DFT results

When NiAgIn4 (P4/mbm, no. 127) (2:2 superlattice) is calculated with SevenNet-0 (machine-learned potential), the polycrystalline shear modulus in the Voigt-Reuss-Hill approximation is 8.73 GPa, the Hill-averaged Young's modulus is 24.94 GPa, the VRH Poisson's ratio is 0.429, the polycrystalline longitudinal elastic wave velocity vl is 2.942 km/s, the transverse elastic wave velocity in the polycrystal is 1.037 km/s and the θD from the mean sound velocity is 126.5 K.
We ran PET-MAD-S 1.6 (machine-learned potential) on NaPoSeS (P2/c, no. 13) (2:2 superlattice) and found that its polycrystalline shear modulus in the Voigt-Reuss-Hill approximation is 21.70 GPa, its Hill-averaged Young's modulus is 56.00 GPa, its VRH Poisson's ratio is 0.290, its polycrystalline longitudinal elastic wave velocity vl is 3.624 km/s, its transverse elastic wave velocity in the polycrystal is 1.970 km/s and its θD from the mean sound velocity is 222.4 K.
We ran MACE-MPA-0 (machine-learned potential) on YPtPdIn (P6_3mc, no. 186) and found that its polycrystalline shear modulus in the Voigt-Reuss-Hill approximation is 38.45 GPa, its Hill-averaged Young's modulus is 102.6 GPa, its c11 is 160.2 GPa, its c12 is 80.64 GPa, its c13 is 73.24 GPa and its c33 is 155.3 GPa.
When rocksalt SrO (Fm-3m, no. 225) is calculated with MACE-MPA-0+D3(BJ) (machine-learned potential), the polycrystalline shear modulus in the Voigt-Reuss-Hill approximation is 60.97 GPa, the Hill-averaged Young's modulus is 149.8 GPa, the c11 is 188.3 GPa, the c12 is 43.66 GPa, the c44 is 54.40 GPa and the VRH Poisson's ratio is 0.228. When SrO (Fm-3m) is measured, the shear modulus is 58.7 GPa, the Young's modulus is 143 GPa (cubic, polycrystal, 293 K, isotropic average from single-crystal data), the C11 is 175.47 GPa (rock salt, 298 K), the C12 is 43.5 GPa (cubic, single crystal, 300 K), the C44 is 55.87 GPa (rock salt, 298 K) and the Poisson's ratio is 0.21 (cubic, polycrystal, 293 K).